Calculated properties

Formula; Symmetry; System; experiment; Method; Remark; Result
Bi3GeSbSe7; No. 156; -; -; HSEsol; doubtful: the step to a band edge, which was taken from another method's bands, may not hold here; calculated minimum direct band gap 0.485 eV
GeRu2Si; No. 4; ε_biax = +1.5% in the (001) plane, all other strains zero; -; PET-OMat-S (machine-learned potential); -; "strain energy 7.331 meV/atom; average in-plane normal stress (+ tensile, − compressive) 5.421 GPa"
scandium(III) nitride (ScN); No. 194; [0001], [1-100] shear strain component = +2.25%; -; PET-MAD-S 1.6 (machine-learned potential); -; "strain energy 3.054 meV/atom; shear stress 3.191 GPa"
Ti; Fm-3m; -; "Ti (hcp): Young's modulus 116 GPa (average); Ti (phase not stated): shear modulus 44 GPa (298 K, from measured Young's modulus and Poisson's ratio, impulse excitation)"; TPSS; -; "density of states at the Fermi energy 1.643 states/eV per atom; average Fermi velocity 3.542 10⁵ m/s; Hill-averaged shear modulus GH 40.97 GPa; Hill-averaged Young's modulus 109.7 GPa; stiffness matrix element C11 141.3 GPa; stiffness matrix element C12 98.60 GPa"
GePb2C3; C2/m; -; -; GGA-PBEsol; -; near-Fermi-level density of states (DOS, window half-width ≈ 0.4 eV) 0.351 states/eV per atom
AlLiMg6O8; No. 123; -; -; mBJ; -; calculated minimum direct band gap 5.823 eV
CdMg3Se8Zn4; No. 6; -; -; GGA-PBE; -; mean atomic volume 25.6 Å3/atom
GaSbSe3; -; freestanding sheet; -; RPBE; doubtful: it includes the strain energy of another functional's geometry; formation energy from the elements -0.25 eV per atom
NiPt3Se4; No. 160; -; -; rev-vdW-DF2; -; near-Fermi-level density of states (DOS, window half-width ≈ 0.2 eV) 0.558 states/eV per atom
CaO2Sr; No. 123; -; -; r2SCAN+D3(BJ); doubtful: it includes the strain energy of another functional's geometry; formation energy from the elements -3.15 eV per atom
GaH4Th2; No. 140; -; -; MACE-MPA-0 (machine-learned potential); -; "stiffness matrix element C44 52.91 GPa; Poisson's ratio from the Hill-averaged bulk and shear moduli 0.262; vL (polycrystal) 4.279 km s⁻¹; isotropic aggregate VS 2.431 km s⁻¹; elastic-constant Debye temperature TD 338.6 K"
lead metastannate (PbSnO3); No. 38; -; PbSnO3 (Fd-3m): band gap 2.8 eV (powder, UV-vis diffuse reflectance); HSE06@PBE; -; calculated energy band gap 2.08 eV
molybdenum(IV) telluride (MoTe2); -; freestanding sheet, in-plane uniaxial ε = +4.5%, ⊥ shortest lattice translation, other dimensions kept constant; -; PW91; -; valence band maximum below the vacuum level 5.00 eV
C4NbTa2W; No. 160; [1-100], [11-20] shear strain component = +1.5%; -; PET-MAD-S 1.6 (machine-learned potential); -; "strain energy 1.011 meV/atom; shear stress 2.094 GPa"
Ga2Pd3Sn2; No. 8; -; -; DFT-LDA; -; calculated energy band gap 0.00 eV
NbS4W; No. 187; -0.5% equibiaxial strain in (0001); -; PBE+D3(BJ); -; out-of-plane strain normal to (0001) 0.094 %
Co2RuTa; No. 123; [001], [110] shear strain component = +1.5%; -; LAK; -; "near-Fermi-level density of states (DOS, window half-width ≈ 0.2 eV) 0.844 states/eV per atom; average Fermi velocity 3.372 10⁵ m/s; strain energy 1.594 meV/atom; shear stress 2.601 GPa"
PrAlO3; R-3c; -; -; r2SCAN+rVV10; -; net spin moment 0.40 μB/atom
KTaO3; Pm-3m; -1.5% uniaxial strain along [110]; unstrained KTaO3 (Pm-3m): volume 12.69 Å³/atom (298 K, diffraction); MACE-MPA-0+D3(BJ) (machine-learned potential); -; mean atomic volume 12.8 Å3/atom
AlAsGa2N4; No. 115; at 12 GPa; -; r2SCAN+D4; -; calculated energy band gap 0.00 eV
AsCuF4; No. 65; at 8 GPa; -; BLYP; -; net spin moment 0.00 μB/atom
Mo3S6Se2Ta; No. 6; +2% equibiaxial strain in (001); -; GFN1-xTB (tight binding); -; mean atomic volume 18.5 Å3/atom
S7Sn3TeTi; No. 160; +1.5% equibiaxial strain in (0001); -; GGA-PBE; -; "strain energy 2.039 meV/atom; average in-plane normal stress (+ tensile, − compressive) 0.918 GPa"
wurtzite AlN; P63mc; on the lattice of GaN; unstrained AlN (2H, P63mc): band gap 6.2 eV (300 K); HSE06 hybrid DFT; -; calculated energy band gap 4.85 eV